TlGaTe2 (thallium gallium telluride) (space group I4/mcm, No. 140) | revPBE | unit cell dimension a 8.838 Å | lattice constant c 7.022 Å; vs measured: a = 8.429, c = 6.865 Å (diffraction)